DFT results

WC predicts that TiPtNi2Si4 (Pm, monoclinic) (uniaxial strain ε = -2% along [001]) has a calculated band gap of 0.00 eV.
PBEsol predicts that Mg2CdZnO4 (P3m1, trigonal) (-1.2% equibiaxial strain in (0001)) (remark: doubtful) has a mean electronic relative permittivity of 4.489 and a long-wavelength refractive index (mean over directions) of 2.119.
r2SCAN gives Pd3In (Pm-3m, cubic) (uniaxial strain ε = +0.8% along [111]) a density of states within about 0.2 eV of the Fermi level of 0.757 states/eV per atom, a mean Fermi velocity of 3.689 10⁵ m/s, an energy relative to the unstrained cell of 0.535 meV/atom and a uniaxial stress, positive in tension of 1.385 GPa.
HSE12 gives CuAl2PS2 (I-4m2, tetragonal) a calculated smallest direct gap of 2.666 eV.
HSE06 predicts that Zn3Sn3Se4Te2 (C2/m, monoclinic) has a calculated band gap of 0.00 eV.
r2SCAN gives PdAuP2 (P-3m1, trigonal) (pressurized to 2 GPa) a lattice constant a of 3.750 Å, a lattice constant c of 5.493 Å, a density of 9.069 g/cm³, a mean distance to the nearest neighbour of 2.527 Å and a mean distance from the P site to its 6 nearest neighbours of 2.567 Å.
r²SCAN+D3(BJ) gives C32H22O2 (P21/c) (at 2 GPa) a mean electron effective mass of 1.21 electron masses.
MACE-MPA-0 (machine-learned potential) predicts that Nb5Pb (Cmmm, orthorhombic) has a volume of 19.1 Å³ per atom.
PET-OMat-S (machine-learned potential) gives LaCsSe2 (R-3m) a formation energy of -1.81 eV per atom.
PBEsol gives Ti4Co8Sn3Si (R-3m, rhombohedral) a formation energy of -0.48 eV per atom.
MACE-MPA-0+D3(BJ) (machine-learned potential) gives LuVPO (Pmma) (-1% biaxial strain in the (100) plane) a volume of 16.4 Å³ per atom.
r2SCAN gives La2Fe2CoPtB4 (C222) (+1.5% uniaxial strain along [001]) a lattice constant a of 5.241 Å, a lattice constant b of 10.17 Å, a lattice constant c of 5.334 Å, a density of 8.026 g/cm³, a mean distance to the nearest neighbour of 2.209 Å and a shortest distance from B to its first shell of neighbours of 1.942 Å.
vdW-DF2 predicts that Ir4CuAuZn6 (C2/m, monoclinic) (Immm ordered phase) has a calculated band gap of 0.00 eV.
MS2 predicts that NaBeAs (P4/nmm, tetragonal) (remark: doubtful) has a mean electron effective mass of 0.46 electron masses.
AM05 gives Cu2Al9 (P21/c) a density of states within about 0.4 eV of the Fermi level of 0.341 states/eV per atom.
vdW-DF-cx gives Ir3NiSi2 (Ibam, orthorhombic) (remark: doubtful: it includes the strain energy of another functional's geometry) an energy relative to the P-4m2 order of 14.17 meV/atom.
LDA gives MoRu12 (Im-3, cubic) a density of states within about 0.4 eV of the Fermi level of 1.123 states/eV per atom.
PET-MAD-S 1.6 (machine-learned potential) predicts that PtAuAg2 (R-3m, rhombohedral) has an elastic constant C44 of 20.72 GPa, a Poisson's ratio (Hill average) of 0.376, a longitudinal speed of sound in a polycrystal of 3.484 km/s, a transverse speed of sound in a polycrystal of 1.554 km/s and an elastic Debye temperature of 203.8 K.
LDA predicts that TiSe2 (P6_3/mmc, hexagonal) has a calculated band gap of 0.00 eV. In experiments on TiSe2 (1T, normal state (1x1x1), P-3m1), the band gap is 0.07 eV (300 K, earlier equilibrium experiments).
r2SCAN gives Mg2Cd2S3Se (Pmm2, orthorhombic) a median energy of the optical transitions of 6.639 eV.
HSE06+D3(BJ) predicts that SnPt4S10 (C2/m) (at 1.5 GPa) has a calculated smallest direct gap of 1.605 eV.
r2SCAN gives AlNb2Mo (Immm, orthorhombic) a volume of 16.8 Å³ per atom.
PBEsol gives hexagonal Lu2O3 a mean electron effective mass of 0.39 electron masses.
PBEsol predicts that Sr2ZnH6 (P-3m1) has a density of 4.126 g/cm³, a mean distance to the nearest neighbour of 1.986 Å, a lattice constant a of 5.217 Å, a lattice constant c of 4.212 Å and a mean distance from the Zn site to its 6 nearest neighbours of 1.829 Å.
r2SCAN gives Ir2NiSn (P4/mmm, tetragonal) a formation energy of -0.01 eV per atom.
PBEsol+DMFT gives CrS (P63/mmc) (remark: not the ground state) a largest lasting moment of a d shell in the paramagnet of 3.869 μB and a largest instantaneous moment of a d shell of 4.015 μB.
HSEsol gives Si5Ge4Sn (Imm2, orthorhombic) (uniaxial strain ε = +2.4% along [001]) a calculated smallest direct gap of 0.630 eV.
r²SCAN0 gives Ba3PbW2O6F8 (P1) (on the lattice of Ba3CaW2O6F8) a calculated band gap of 5.69 eV.
HSE06 gives V2MoZrN4 (P-6m2, hexagonal) a formation energy of -0.90 eV per atom.
MACE-MPA-0 (machine-learned potential) gives LaIrCoO6 (P312, trigonal) a lowest optical phonon at the zone centre (negative if imaginary) of 83.63 cm⁻¹.
rSCAN gives GaBSbAs (Pmm2, orthorhombic) a density of states within about 0.2 eV of the Fermi level of 0.027 states/eV per atom.
SevenNet-0 (machine-learned potential) predicts that CaLaPTe (R3m, rhombohedral) has a bulk modulus of 52 GPa.